CsSnBrICl (P4/mmm), 2 + 2 superlattice; DFT (PBEsol); volume 39.8 Å³/atom
ZnCdHg$_{4}$S$_{2}$Te$_{4}$ (P3m1, no. 156), 2 + 2 superlattice; Stillinger-Weber (force field); volume 29.3 Å³/atom
InGaB2P2Sb2 (P3m1), 2 + 2 superlattice; DFT-LDA; volume 19.8 Å³/atom
ordered In$_{0.5}$Ga$_{0.25}$Al$_{0.25}$As$_{0.5}$P$_{0.5}$ (Pmm2, no. 25), 2 + 2 superlattice; DFT-LDA; volume 23.5 Å³/atom
ScInAlN3 (P3m1); SevenNet-0 (machine-learned potential); volume 11.1 Å³/atom
SnCdSe$_{2}$ (R$\bar{3}$m, no. 166); DFT (PBEsol); volume 24.4 Å³/atom
ordered Hf$_{0.5}$Zr$_{0.5}$S$_{2}$ (P$\bar{3}$m1, no. 164), 4 + 4 superlattice; PBE+D3(BJ); volume 21.7 Å³/atom
Pt (Fm-3m); EAM (force field); volume 15.7 Å³/atom [observed: volume 15.08 Å³/atom (diffraction)]
α-tin(II) oxide; DFT-LDA; volume 16.9 Å³/atom [observed: volume 17.48 Å³/atom (diffraction)]
ordered ThPSe$_{0.5}$S$_{0.5}$ (P2$_{1}$/m, no. 11), 2 + 2 superlattice; r2SCAN meta-GGA; volume 22.6 Å³/atom
Mo4NiPtAg2 (Pmm2), 2 + 2 superlattice; MACE-MPA-0 (machine-learned potential); volume 15.4 Å³/atom
BaSrPt2Al2 (Pmm2), 2 + 2 superlattice; DFT (PBE); volume 26.4 Å³/atom
Rb$_{2}$KAuO (P4/mmm, no. 123); SevenNet-l3i5 (machine-learned potential); volume 33.5 Å³/atom
In$_{2}$Al$_{2}$PNSb$_{2}$ (P3m1, no. 156), 1 + 1 superlattice; SevenNet-0 (machine-learned potential); volume 25.4 Å³/atom
WGe$_{2}$ (tungsten digermanide) (I4/mmm, no. 139); PET-MAD-S 1.6 (machine-learned potential); volume 15.0 Å³/atom
La$_{3}$Sc (Imm2, no. 44); DFT (PBEsol); volume 31.6 Å³/atom
GaAs (gallium monoarsenide); PET-MAD-S 1.6 (machine-learned potential); volume 22.8 Å³/atom [observed: volume 22.59 Å³/atom (diffraction)]
ordered Al$_{0.5}$In$_{0.5}$N (R$\bar{3}$m, no. 166); PET-OMat-S (machine-learned potential); volume 10.7 Å³/atom
CuCoNiGe$_{2}$ (Pm, no. 6), 4 + 4 superlattice; SevenNet-l3i5 (machine-learned potential); volume 13.0 Å³/atom
PtPdSe$_{4}$ (P2/m, no. 10); PET-MAD-S 1.6 (machine-learned potential) (remark: doubtful: it relaxed to a cell whose proportions differ from the given one's by over 8%); volume 21.7 Å³/atom
PbHgSTe (P3m1, no. 156); r2SCAN meta-GGA; volume 35.0 Å³/atom
KLaBi (Imm2, no. 44); MACE-MPA-0 (machine-learned potential); volume 37.3 Å³/atom
HfGe (P63/mmc); r2SCAN meta-GGA; volume 20.7 Å³/atom
CrSiMo$_{2}$N$_{4}$ (P$\bar{6}$m2, no. 187), 1 + 1 superlattice; SevenNet-0 (machine-learned potential); volume 9.4 Å³/atom